{"formula": "SrBiO2Cl", "sg": "I4mm", "xc": "r2SCAN+rVV10", "E_f [eV atom⁻¹]": -2.3}
{"formula": "Zn2GaCr3Se8", "sg": "R-3m", "xc": "DFT (r2SCAN)", "E_f [eV atom⁻¹]": -0.8}
{"formula": "NbVF6", "sg": "P6_3/mmc", "xc": "r2SCAN+U", "E_f [eV atom⁻¹]": -3.1}
{"formula": "B2 sodium fluoride", "xc": "r2SCAN0", "E_f [eV atom⁻¹]": -2.9, "experiment": "NaF (Fm-3m): formation enthalpy -136 kcal/mol (from solid metal and gaseous halogen)"}
{"formula": "ScCuC", "sg": "Pnma", "xc": "DFT (r2SCAN)", "E_f [eV atom⁻¹]": -0.2}
{"formula": "LiScGe2O6", "sg": "R3", "xc": "DFT (r2SCAN)", "E_f [eV atom⁻¹]": -2.3}
{"formula": "Ba2PbI3F3", "sg": "P4/nmm", "xc": "r2SCAN+rVV10", "E_f [eV atom⁻¹]": -2.7}
{"formula": "HgZn2Cl6", "sg": "C2/m", "xc": "r2SCAN+rVV10", "E_f [eV atom⁻¹]": -1.2}
{"formula": "Ca2ScAlO5", "sg": "Ima2", "xc": "DFT (PBE)", "E_f [eV atom⁻¹]": -3.1}
{"formula": "K3Au5In", "sg": "Imma", "xc": "DFT (PBE)", "E_f [eV atom⁻¹]": -0.3}
{"formula": "MnHfO2F2", "sg": "I4_1md", "xc": "r2SCAN+U", "E_f [eV atom⁻¹]": -3.4}
{"formula": "RbNaO", "sg": "R-3m", "xc": "vdW-DF3-opt2", "E_f [eV atom⁻¹]": -1.2}
{"formula": "TiCl3", "sg": "R32", "xc": "DFT (PBE)", "E_f [eV atom⁻¹]": -1.6, "experiment": "TiCl3 (phase not stated): formation enthalpy -714.2 kJ/mol (298 K)"}
{"formula": "CsCrF3", "sg": "P4/mmm", "xc": "r2SCAN+U", "E_f [eV atom⁻¹]": -2.8}
{"formula": "NpCoGe", "sg": "Pnma", "xc": "DFT (r2SCAN)", "E_f [eV atom⁻¹]": -0.5}
{"formula": "Mn2As2O7 (manganese(II) diarsenate)", "sg": "C2/m", "xc": "r2SCAN+U+rVV10", "E_f [eV atom⁻¹]": -1.7}
{"formula": "Rb4NiO5", "sg": "P-1", "xc": "r2SCAN+U", "E_f [eV atom⁻¹]": -1.2}
{"formula": "Cr2VO5", "sg": "P-1", "xc": "r2SCAN+U", "E_f [eV atom⁻¹]": -2.4}
{"formula": "ZnP2O6 (zinc metaphosphate)", "sg": "I-42m", "xc": "DFT (PBE)", "E_f [eV atom⁻¹]": -2.0, "experiment": "ZnP2O6 (phase not stated): formation enthalpy -497.9 kcal/mol (single crystal, 298.15 K)"}
{"formula": "Na5Mn4AlO10", "sg": "C2/m", "xc": "r2SCAN+U+rVV10", "E_f [eV atom⁻¹]": -2.2}
{"formula": "Fe5Co8Si3", "sg": "Pm-3m", "xc": "DFT (r2SCAN)", "E_f [eV atom⁻¹]": -0.4}
{"formula": "Zr5Ge3B", "sg": "P63/mcm", "xc": "DFT (r2SCAN)", "E_f [eV atom⁻¹]": -0.9}
{"formula": "NaGdCuI5", "sg": "C2", "xc": "DFT (r2SCAN)", "E_f [eV atom⁻¹]": -1.2}
{"formula": "CrF4 (chromium(IV) fluoride)", "sg": "Imm2", "xc": "r2SCAN+U", "E_f [eV atom⁻¹]": -2.6, "experiment": "CrF4 (phase not stated): formation enthalpy -298 kcal/mol (298 K)"}
{"formula": "TlU2O6", "sg": "Fm-3m", "xc": "DFT (r2SCAN)", "E_f [eV atom⁻¹]": -3.0}
{"formula": "WFeB", "sg": "P-62m", "case": "no spin", "xc": "DFT (PBE)", "E_f [eV atom⁻¹]": -0.4}
{"formula": "Mg2Ni3Be", "sg": "P6_3/mmc", "xc": "DFT (r2SCAN)", "E_f [eV atom⁻¹]": -0.2}
{"formula": "CuFeO2 (copper(I) ferrite)", "sg": "P4_1", "xc": "DFT (r2SCAN)", "E_f [eV atom⁻¹]": -1.1, "experiment": "CuFeO2 (R-3m): formation enthalpy -512.9 kJ/mol (298 K, Kubaschewski's thermochemical tables)"}
{"formula": "CoPt2", "sg": "Immm", "xc": "DFT (r2SCAN)", "E_f [eV atom⁻¹]": -0.1}
{"formula": "Nb2VS4", "sg": "Cc", "xc": "r2SCAN+rVV10", "E_f [eV atom⁻¹]": -1.3}
{"formula": "HgCl2 (corrosive sublimate)", "sg": "Cmc2_1", "xc": "r2SCAN+rVV10", "E_f [eV atom⁻¹]": -0.8, "experiment": "HgCl2 (HgCl2 type, Pnma): formation enthalpy -55 kcal/mol (298 K)"}
{"formula": "LuMn5Bi6", "sg": "C2/m", "xc": "DFT (r2SCAN)", "E_f [eV atom⁻¹]": -0.1}